[DFT (PBEsol)] Ti2MnFe in P4/mmm: E_f = -0.39 eV atom⁻¹
[r2SCAN meta-GGA] M-YTaO4 in C2/c: E_f = -3.60 eV atom⁻¹ [lab value: formation enthalpy -2067 kJ/mol (powder, 298 K, oxide melt solution calorimetry)]
[DFT (PBEsol)] GeTiO₄ in P2₁, #4: E_f = -2.36 eV atom⁻¹
[WC] full-Heusler SnMnRh₂ (remark: doubtful: it includes the strain energy of another functional's geometry): E_f = -0.40 eV atom⁻¹
[DFT (PBEsol)] zinc-blende LiF: E_f = -2.92 eV atom⁻¹ [lab value: LiF (rock-salt, Fm-3m): formation enthalpy -617 kJ/mol (sum of Born-Haber cycle steps)]
[DFT (PBEsol)] Zn₄Na₄AsP₃ in P-43m, #215 (remark: doubtful: it includes the strain energy of another functional's geometry): E_f = -0.22 eV atom⁻¹
[PET-OMAD-S (machine-learned potential)] Hg2PbSnS4 in Cmmm: E_f = -0.29 eV atom⁻¹
[WC] GePb3C6 in Cm (remark: doubtful: it includes the strain energy of another functional's geometry): E_f = 0.94 eV atom⁻¹
[DFT (PBE)] SnGd₃C in Pm-3m, #221: E_f = -0.64 eV atom⁻¹
[MACE-MPA-0 (machine-learned potential)] Ti4CN3 in P-3m1: E_f = -1.45 eV atom⁻¹
[DFT (PBEsol)] SrCaF₂I₂ in R-3m, #166: E_f = -2.75 eV atom⁻¹
[PBE+D3(BJ)] AuAlNBr in R3m: E_f = 0.25 eV atom⁻¹
[DFT (PBE)] Al₃In₃PSb₅ in P3m1, #156 (remark: doubtful: it includes the strain energy of another functional's geometry): E_f = -0.10 eV atom⁻¹
[rVV10] PdSeS in P2₁/c, #14: E_f = -0.30 eV atom⁻¹
[PET-OMat-S (machine-learned potential)] Fe₂Si in P6₃/mmc, #194: E_f = -0.27 eV atom⁻¹ [lab value: Fe2Si (phase not stated): formation enthalpy -77.9 kJ/mol, or -0.269 eV/atom]
[r2SCAN meta-GGA] GeSi5N8 in Pm (remark: doubtful: it includes the strain energy of another functional's geometry): E_f = -1.08 eV atom⁻¹